DFT results

Pb5Sn2S5Se2 in R3m by DFT (r2SCAN) (remark: doubtful: the gap is so narrow that the bands may be inverted) => mean electron effective mass 0.13 electron masses
F₆In₂MnZn in Fm3̄m by LDA+U => net magnetic moment 0.50 μB per atom
BeHgS₂ in I4̄2d by DFT (r2SCAN) => hole mass (harmonic mean over directions) 0.534 m_e
CdHg₂STe₃Zn in Amm2, -2.4% isotropic strain within the (001) plane by DFT-PBEsol => lowest optical phonon at the zone centre (negative if imaginary) 18.31 cm⁻¹
Ba2MgS2Br2 in I4/mmm by SevenNet-0 (machine-learned potential) => formation energy -2.00 eV per atom
Al₂B₂MgO₇ in R32 by DFT-PBEsol => lowest optical phonon at the zone centre (negative if imaginary) 54.12 cm⁻¹, mean electronic relative permittivity 2.530, mean lattice thermal conductivity at 300 K 6.169 W/(m K), lattice thermal conductivity across the c axis at 300 K 5.777 W/(m K), lattice thermal conductivity along the c axis at 300 K 6.952 W/(m K), mean lattice thermal conductivity at 300 K with a single isotope of each element 6.191 W/(m K)
Gd₂O₇Si₂ in C2/m by MACE-MPA-0 (machine-learned potential) => volume 13.8 Å³ per atom [expt.: Gd2O7Si2 (P-1): volume = 12.29 Å³/atom (diffraction)]
Ta2W2Mo in I4mm, +3% uniaxial strain along [100] by DFT (LDA) => volume 16.2 Å³ per atom
CaS₄Sr in P2/c by DFT-PBEsol => transverse speed of sound in a polycrystal 2.502 km/s, elastic Debye temperature 290.4 K
Bi₂Ge₂STe₄ in R3m by DFT (r2SCAN) (remark: doubtful: it includes the strain energy of another functional's geometry) => formation energy -0.12 eV per atom
rock salt InN in Fm3̄m, under uniaxial strain of -1.5% in the [110] direction by PBEsol+D3 => energy relative to the unstrained cell 2.635 meV/atom, uniaxial stress, positive in tension -4.490 GPa
Al₆CuPt₂ in P3̄m1 by DFT (r2SCAN) => formation energy -0.71 eV per atom
Ga₂In₂S₃Se in Cm by r2SCAN+D3(BJ) => formation energy -0.75 eV per atom
Ga₅P₄Sb in R3m, under an applied pressure of 6 GPa by SG4 (remark: without LO-TO splitting) => highest zone-center phonon frequency 401 cm⁻¹
BrCl₂K in R3̄m by hybrid DFT (HSE06) => computed smallest direct gap 3.997 eV, hole mass (harmonic mean over directions) 2.035 m_e, elastic constant C11 11.78 GPa, elastic constant C12 12.26 GPa, elastic constant C13 6.84 GPa, elastic constant C33 26.64 GPa
CoHfZn in Cmcm, uniaxial strain ∥ [100]: +1.5%, transverse dimensions constant by SevenNet-l3i5 (machine-learned potential) (remark: without LO-TO splitting) => highest zone-center phonon frequency 241 cm⁻¹
Ag₂InTi in Fm3̄m by PET-OMAD-S (machine-learned potential) => volume 17.5 Å³ per atom
Ag₄Rh in I4/m, under uniaxial strain of -1.2% in the [001] direction by hybrid DFT (HSE06) (remark: without LO-TO splitting) => highest zone-center phonon frequency 167 cm⁻¹
GaAl4P4N in P1 by DFT-PBEsol (remark: doubtful) => mean electron effective mass 0.31 electron masses
Al₂N₇Sc₂Y₃ in I4/mmm by hybrid DFT (HSE06) => computed smallest direct gap 1.132 eV
As₃Mg₂Na₄SbZn₂ in Fmm2 by DFT (r2SCAN) (remark: doubtful: the cell and its end members may not have kept one structure) => energy of mixing from Na2MgZnAs2 and Na2MgZnSb2 in the P-4m2 structure 10.10 meV/atom
BaCa₃O₄ in P6₃/mmc by DFT-PBEsol => mean electron effective mass 0.77 electron masses
Al₃Ti₄ in P6/mmm by HISS => lowest optical phonon at the zone centre (negative if imaginary) 156.3 cm⁻¹
FeMo3Al2 in P3m1 by DFT (r2SCAN) (remark: not the ground state) => density of states within about 0.4 eV of the Fermi level 0.565 states/eV per atom, spin polarisation near the Fermi level 8.10 %, highest zone-centre vibration of the computed cell 373.8 cm⁻¹, largest spin moment on one atom 2.515 μB, energy of mixing from Fe2Al and Mo2Al in the P-3m1 structure 108.5 meV/atom
NaIH6 in R-3m by vdW-DF-C09 => formation energy 0.59 eV per atom
Ga₂In₂PSb₃ in Cm, under an applied pressure of 3 GPa by DFT-PBEsol (remark: without LO-TO splitting) => highest zone-center phonon frequency 353 cm⁻¹
stannite Cu₂GeHgS₄, -1% isotropic strain within the (110) plane by DFT (r2SCAN) => lowest optical phonon at the zone centre (negative if imaginary) 41.46 cm⁻¹
SnZnSe2 in R3m, at 2 GPa by r2SCAN+D3(BJ) => volume 25.5 Å³ per atom
GeSSeSn in R3m, +1.5% isotropic strain within the (0001) plane by DFT-PBEsol => computed smallest direct gap 0.417 eV
Ca₃InO in Pm3̄m by DFT (LDA) => density of states within about 0.2 eV of the Fermi level 0.756 states/eV per atom
GaRh₂Ti in I4/mmm by LAK => volume 14.6 Å³ per atom
Na₂ScTe₄Y in P2/m by PBEsol+D3(BJ)-ATM => computed band gap 0.61 eV